Calculated properties

In experiments on V (Im-3m), the volume is 13.72 Å³/atom (diffraction). vanadium (V) [Pm-3n] was studied in LDA, where its V/N equals 12.8 Å^3/atom.